Compound, Space group, Case, Functional, Remark, Result, experiment
theta-MnN, -, [110] axis strained uniaxially by +1.5%, r2SCAN+rVV10, -, cell volume per atom 9.2 Å3/atom, -
Zn₂GaPN₄, I-4, -, PBEsol on HSE06 bands with spin–orbit coupling, -, "μ_n (directional avg., T = 300 K) 450.5 cm2/V·s; μ_n (⊥ c, T = 300 K) 462.7 cm2/V·s; electron mobility along the c axis at room temperature 426.2 cm2/V·s; orientation-averaged mobility of holes at room temperature 51.35 cm2/V·s; basal-plane hole mobility at room temperature 53.86 cm2/V·s; out-of-plane (c-axis) hole mobility at room temperature 46.32 cm2/V·s", -
Rb₂AsOF₅, I4mm, -0.5% (110) biaxial strain, PBEsol, -, ε_s 5.7, -
NaGeSb, P3m1, -, PET-MAD-S 1.6+D3(BJ) (machine-learned potential), -, heat of formation -0.24 eV per atom, -
Hf6TeSe3, Amm2, on the lattice of Ti6TeSe3, r2SCAN+rVV10, -, average DOS within approximately ±0.2 eV of the Fermi level 0.346 states/eV per atom, -
Al6P3AsSb2, P3m1, "+1% uniaxial strain along [0001], other dimensions held", mBEEF, -, theoretical direct band gap 0.718 eV, -
In₂GaAlN₄, P3m1, -, r²SCAN, without LO-TO splitting, ω_max(Γ) 767 1/cm, -
SnGe₃Si₆, R3m, +2.4% (0001) biaxial strain, mTASK, -, theoretical direct band gap 0.732 eV, -
CoPtSe4, P2/m, -, r2SCAN+rVV10, -, lowest zone-center optical phonon frequency (negative if imaginary) 114.8 1/cm, -
La₂CuAu, Amm2, lattice fixed to that of La₂PtAu, r²SCAN, doubtful, electron-phonon mass enhancement parameter λ 0.422, -
VPt₅, Cmmm, -, PBEsol, -, K_0 280 GPa, -
Hf2ZrS2Te4, C2/m, -, r2SCAN+D3(BJ), -, heat of formation -1.30 eV per atom, -
TeO₃, R-3c, [0001] axis strained uniaxially by +2%, r²SCAN, without LO-TO splitting, ω_max(Γ) 833 1/cm, -
BaS2, Immm, +3.6% biaxial strain in the (010) plane, AM05, -, energy difference ΔE with respect to the unstrained lattice 12.59 meV/atom; mean in-plane stress (negative in compression) 1.780 GPa, -
PbSnS₂, P2₁/m, -, rVV10, -, heat of formation -0.63 eV per atom, -
Zn₃SeTe₂, Cc, -, r²SCAN, -, ε_s 10.3, -
Zr₃TiCo₄Si₄, I4mm, -, PBEsol, -, heat of formation -0.88 eV per atom, -
Ti₄SnC₂Se, P-6m2, -, r²SCAN, -, theoretical energy gap 0.00 eV, -
SrCr₂C₂, I4/mmm, -, r²SCAN, -, heat of formation -0.03 eV per atom, -
YScPd2, Fm-3m, on the lattice of YScCu2, PBEsol, without LO-TO splitting, ω_max(Γ) 218 1/cm, -
RbAgF₂, R-3m, -, PBEsol, -, ε_s 3.9, -
Ca₃PdAl₃Ge₂, P-62m, -, PBEsol, -, G_H 49.77 GPa; polycrystalline Young's modulus (Hill) 121.2 GPa; stiffness matrix element C11 121.3 GPa; stiffness matrix element C12 35.77 GPa; stiffness matrix element C13 50.04 GPa; stiffness matrix element C33 130.9 GPa, -
GaAl₃N₄, P-43m, "biaxially strained by +1.5% in the (001) plane, cell otherwise fixed", PBEsol+D3(BJ), -, theoretical direct band gap 3.212 eV, "Al0.75Ga0.25N (alloy, wurtzite, P63mc): band gap = 5.25 eV (film, 300 K, deep-UV photoluminescence)"
Al₅P₂SbAs₂, C2, -, r2SCAN+D4, -, "orientationally averaged electronic relative permittivity ε_r,∞ 8.411; mean long-wavelength refractive index 2.900", -
MgYAgAu, I4/mmm, -, PET-OMAD-S (machine-learned potential), -, K_0 74 GPa, -
orthorhombic tridymite (SiO₂), C222₁, [100] axis strained uniaxially by -0.8%, PBEsol, -, energy difference ΔE with respect to the unstrained lattice 0.150 meV/atom; uniaxial normal stress (compression negative) -0.376 GPa, -
TlMgZnBO3Br2, R3, -, r²SCAN, -, "lowest zone-center optical phonon frequency (negative if imaginary) 26.41 1/cm; orientationally averaged electronic relative permittivity ε_r,∞ 2.954; mean long-wavelength refractive index 1.719; birefringence (n_e − n_o) -0.039", -
Li₂CaI₄, C2/m, -, rev-vdW-DF2, -, electron band mass 0.75 m_0, -
YAl₂, P6/mmm, +2% (0001) biaxial strain, MACE-MPA-0 (machine-learned potential), -, energy difference ΔE with respect to the unstrained lattice 8.271 meV/atom; mean in-plane stress (negative in compression) 3.110 GPa, -
InGaBi₂O₈, P-1, -, PBEsol, -, heat of formation -1.22 eV per atom, -
rock-salt GaN, Fm-3m, "+2% strain along the [001] axis, no transverse cell relaxation", LDA, -, energy difference ΔE with respect to the unstrained lattice 4.086 meV/atom; uniaxial normal stress (compression negative) 6.881 GPa, -
Pt7Au, Fm-3m, -, N12, without LO-TO splitting, ω_max(Γ) 193 1/cm, -